Sc2GaN3 [Cmc21], (100) surface, thickness t = 10.7 Å; DFT-HSE06; theoretical direct band gap 1.886 eV
Al3NPAs [Imm2], (010) surface, thickness t = 7.4 Å; LAK; theoretical direct band gap 1.232 eV
ZrTiS4 [P21/m]; DFT-PBEsol; theoretical direct band gap 0.549 eV
Rb2S [Pnma], (010) surface, 5.0 Å film; PBE0@PBE; theoretical direct band gap 2.709 eV
Li2NbBiO6 [R-3], (11-20) surface, thickness t = 7.8 Å; HSE06@PBE; theoretical direct band gap 2.585 eV
InGaN2 [I-42d]; DFT-PBEsol; theoretical direct band gap 0.375 eV [measured: In0.5Ga0.5N (alloy, wurtzite, P63mc): band gap 1.75 eV (film, 295 K, optical absorption)]
Sc5GaN6 [C2/m], (100) surface, thickness t = 13.5 Å; vdW-DF2; theoretical direct band gap 0.325 eV
hafnium zirconate [Pc], (010) surface, thickness t = 10.1 Å; DFT-r2SCAN; theoretical direct band gap 3.979 eV
NaHFCl [R3m], (11-20) surface, 8.1 Å film; DFT-PBE; theoretical direct band gap 4.931 eV
Sb4SSe2Te3 [Cm], atomically thin sheet, 1L; HSEsol; theoretical direct band gap 1.219 eV
CsCl-type rubidium iodide; PBEsol+D3; theoretical direct band gap 3.744 eV [measured: RbI (rocksalt, Fm-3m): band gap 6.1 eV]
layered hexagonal aluminium nitride, (10-10) surface, thickness t = 11.4 Å; MS2; theoretical direct band gap 2.148 eV [measured: AlN (F-43m): smallest direct gap 5.93 eV (film, spectroscopic ellipsometry)]
In6Te3Se2S [Cm], sheet, 2 layers; DFT (LDA); theoretical direct band gap 0.637 eV
BiSbTe3 [R3m], atomically thin sheet, 1L; PBE0@PBE; theoretical direct band gap 1.942 eV
GeSi2N4 [P21/m], (010) surface, thickness t = 5.9 Å; HSE06@PBE; theoretical direct band gap 2.958 eV
rutile hafnium(IV) oxide, (100) surface, thickness t = 12.1 Å; DFT-PBE; theoretical direct band gap 3.997 eV [measured: bulk HfO2 (phase not stated): smallest direct gap 5.9 eV]
MgHgZnS3 [P3m1], (11-20) surface, 6.0 Å film; HSE06@PBE; theoretical direct band gap 2.991 eV
CsGaS2-mC16 [C2/c], (001) surface, 11.0 Å film; revPBE+D3(BJ); theoretical direct band gap 2.901 eV
theta-Al2O3 [C2/m], (100) surface, 17.4 Å film; HSEsol; theoretical direct band gap 6.163 eV [measured: bulk Al2O3 (α (sapphire), R-3c): band gap 8.8 eV]
CdHg2Se3 [P3m1]; DFT-HSE06; theoretical direct band gap 0.319 eV
Al2CS [R3m]; HSE06@PBE; theoretical direct band gap 2.768 eV
rock-salt MgS [Fm-3m], (001) surface, 12.9 Å film; DFT-r2SCAN; theoretical direct band gap 3.851 eV
InGa2As2Bi [P3m1], (11-20) surface, 8.6 Å film; DFT-PBEsol; theoretical direct band gap 0.539 eV
B1 burnt lime, (110) surface, thickness t = 6.8 Å; DFT-r2SCAN; theoretical direct band gap 2.724 eV [measured: bulk CaO (NaCl type, Fm-3m): smallest direct gap 6.88 eV (single crystal, 2 K, direct gap at X point)]
GeSiO4 [Cmmm], (010) surface, thickness t = 12.3 Å; HSE06@PBE; theoretical direct band gap 4.387 eV
Cd3SeTe2 [P3m1], (11-20) surface, thickness t = 9.2 Å; HSE06@PBE; theoretical direct band gap 1.944 eV
Al5PAs4 [Imm2], (100) surface, thickness t = 4.0 Å; HSE06+D3(BJ); theoretical direct band gap 2.735 eV
PtPdSe2S2 [P21/c]; HSE06@PBE; theoretical direct band gap 1.513 eV
SnGe2C3 [Imm2], (010) surface, 5.0 Å film, hydrogen-capped; HSE06@PBE; theoretical direct band gap 3.491 eV
GaAl2As3 [Imm2]; DFT-PBE; theoretical direct band gap 1.393 eV
MgLa2TiO6 [P21/c]; DFT-PBEsol; theoretical direct band gap 3.237 eV
Y2GaInN4 [R-3m], (11-20) surface, thickness t = 8.4 Å; DFT-r2SCAN; theoretical direct band gap 1.125 eV